trigonal Li<sub>2</sub>SnN<sub>2</sub> (space group P-3m1)
functional: PBEsol+U
V/N: 10.0 Å^3/atom

Sr2PbO4-type Cd<sub>2</sub>SnO<sub>4</sub>
functional: PET-MAD-S 1.6+D3(BJ) (machine-learned potential)
V/N: 12.6 Å^3/atom
measured: volume 12.51 Å³/atom (diffraction)

tetragonal Mg<sub>2</sub>YSnN (space group P4/mmm)
functional: r2SCAN meta-GGA
average DOS within approximately ±0.2 eV of the Fermi level: 0.074 states/eV per atom
modulus of rigidity (Hill average): 69.60 GPa
Hill-averaged Young's modulus: 165.6 GPa
single-crystal elastic constant C11: 147.9 GPa
single-crystal elastic constant C12: 70.54 GPa
single-crystal elastic constant C13: 39.04 GPa

Ti2Co3Al (space group R-3m)
functional: r2SCAN meta-GGA
lowest ω<sub>opt</sub>(Γ) (< 0 if imaginary): 66.72 cm^-1

Hf2PtS6 (space group P-3m1), -2% uniaxial strain along [11-20]
functional: r2SCAN+D3(BJ)
lowest ω<sub>opt</sub>(Γ) (< 0 if imaginary): 21.43 cm^-1

orthorhombic Cs<sub>2</sub>HgClBr<sub>3</sub> (space group Immm), biaxial ε<sub>∥</sub> = -0.5%, (100) plane
functional: DFT-LDA
calculated smallest direct gap: 2.080 eV

rhombohedral InGa<sub>4</sub>Sb<sub>5</sub> (space group R3m)
functional: HSE06 hybrid DFT
calculated smallest direct gap: 0.402 eV

tetragonal MgCd<sub>2</sub>HgSe<sub>4</sub> (space group I-42m), biaxial ε<sub>∥</sub> = +2.4%, (001) plane
functional: DD-r2SCANH
calculated band gap: 1.76 eV

ZrTiAu8 (space group P4/m)
functional: PET-OMat-S (machine-learned potential)
lowest ω<sub>opt</sub>(Γ) (< 0 if imaginary): 53.20 cm^-1

BaInGeH (space group P3m1)
functional: vdW-DF-C09
formation energy from the elements: -0.58 eV atom⁻¹

TiMo3S5Se3 (space group P3m1)
functional: rVV10
B<sub>0</sub>: 48 GPa

tetragonal SrMg<sub>2</sub>Lu (space group P4/mmm)
functional: DFT-LDA
calculated band gap: 0.00 eV